TiNiCd in P-62m | GGA-PBEsol | V/N 14.9 Å³/atom
cesium lead bromide in I4/mcm | GGA-PBEsol (remark: doubtful) | ⟨ε∞⟩ 4.666 | n∞ (orientational average) 2.160
tellurium-I, uniaxial [11-20] strain of -1.6% | PET-OMat-S (machine-learned potential) (remark: doubtful: it relaxed to a cell whose proportions differ from the given one's by over 8%) | V/N 35.1 Å³/atom; vs expt.: unstrained Te (P3221): volume = 33.77 Å³/atom (diffraction)
Ti3Co3Ge2Si in P-6, under 4 GPa | GGA-PBEsol | ΔV/V -1.994 %
AlSi2TaO8 in I-4m2 | GGA-PBEsol | V/N 9.7 Å³/atom
β-LiAl in Fd-3m | r²SCAN | density of electronic states g(E) within roughly 0.2 eV on either side of the Fermi level 0.138 states/eV per atom
ZrSnO4 in Pnc2 | LDA | harmonic mean of the directional hole effective masses 2.287 m_e
Na2HCl in R-3m, -2.4% biaxial strain in the (0001) plane, other dimensions held | GGA-PBEsol | static relative permittivity 7.7
Cd4S3Se in R3m, (0001) biaxial strain, ε = +2% | Stillinger-Weber (force field) | total energy per atom referenced to zero strain 8.106 meV/atom | mean in-plane stress σ∥ (positive = tensile) 2.478 GPa
Al2PAs in R3m | GGA-PBE | formation enthalpy -0.55 eV atom⁻¹
MoZrN2 in P-6m2 | MACE-MPA-0 (machine-learned potential) (remark: doubtful: it relaxed to a cell whose proportions differ from the given one's by over 8%) | single-crystal elastic constant C44 116.2 GPa | Poisson's ratio νH in the Hill approximation 0.324 | longitudinal wave speed cL in a polycrystal 6.526 km s⁻¹ | transverse sound velocity vt of the polycrystalline aggregate 3.332 km s⁻¹ | Debye temperature derived from elastic moduli 497.2 K
Hf4AuCuAl6 in C2/m, (001) biaxial strain, ε = -0.5% | PET-OMat-S (machine-learned potential) | total energy per atom referenced to zero strain 0.718 meV/atom | mean in-plane stress σ∥ (positive = tensile) -1.360 GPa
2H-silicon carbide in P63mc, initial structure: wurtzite | Vashishta (force field) | energy relative to the R3m phase 5.99 meV/atom
ZrTiH2 in Pmmm, (010) biaxial strain, ε = +1% | LAK | density of electronic states g(E) within roughly 0.2 eV on either side of the Fermi level 0.449 states/eV per atom | ⟨vF⟩ 3.277 10⁵ m/s
zinc-blende GeC in F-43m, +3.6% uniaxial strain along [111], other dimensions held | HSE06+D3(BJ)-ATM | theoretical minimum direct band gap 3.677 eV
GdGa3O6 in Cm, +1.2% biaxial strain in the (001) plane | GGA-PBE | magnetic moment per atom 0.70 μB/atom
beta-quartz silica, (0001) biaxial strain, ε = -1% | PBE+D3(BJ) | theoretical Eg 6.91 eV; vs expt.: unstrained SiO2 (amorphous): band gap = 8.9 eV (approximate)
HfWO5 in Pmc21 | r²SCAN (remark: doubtful: it includes the strain energy of another functional's geometry) | formation enthalpy -2.82 eV atom⁻¹
KBBF (KBe2BO3F2) in R32, (0001) biaxial strain, ε = -0.75% | PBE0@PBE | theoretical minimum direct band gap 8.522 eV; vs expt.: unstrained KBe2BO3F2 (R32): optical gap = 8.43 eV (UV absorption edge)
Fe3NiB2 in Cmcm | r²SCAN | magnetic moment per atom 1.20 μB/atom
TaNb3P4 in C2, -1.5% uniaxial deformation along [100], cell otherwise fixed | LDA | total energy per atom referenced to zero strain 5.342 meV/atom | uniaxial stress (tension positive) -7.588 GPa
Ce2ZrO6 in P-3m1, (0001) biaxial strain, ε = -0.8% | GGA-PBE | theoretical minimum direct band gap 1.764 eV
HgZnSe2 in P3m1 | r²SCAN | lattice parameter along the a axis 4.165 Å | unit cell dimension c 6.930 Å | crystal density 6.761 g/cm3 | average distance from each atom to its closest neighbor 2.514 Å | smallest first-neighbour distance of selenium 2.450 Å | longest Se–X distance (X = first-shell neighbor) 2.648 Å
GeSi2 in P3m1 | PW91 | V/N 21.5 Å³/atom
PbGePAs in R3m | PBE+D3(BJ) (remark: doubtful) | harmonic mean of the directional hole effective masses 0.402 m_e
AuRuC2O6 in R-3 | LDA (remark: doubtful) | magnetic moment per atom 0.10 μB/atom
hexavanadium tridecaoxide in C2/m, (001) biaxial strain, ε = -1.5% | HSE03 | magnetic moment per atom 0.21 μB/atom
SnPb4Ge5 in I-4 | r²SCAN | density of electronic states g(E) within roughly 0.2 eV on either side of the Fermi level 0.094 states/eV per atom
Ag4NCl in P-6m2 | MACE-MPA-0 (machine-learned potential) (remark: doubtful: it includes the strain energy of another functional's geometry) | formation enthalpy 0.64 eV atom⁻¹
FeTeSe in Pmn21 | HSE06 | theoretical minimum direct band gap 1.492 eV
Nb8AsP7 in C2, uniaxial [100] strain of +0.5% | GGA-PBE | V/N 16.2 Å³/atom
In2GaAlO6 in P-6m2 | rSCAN | average electron effective mass 0.26 m_e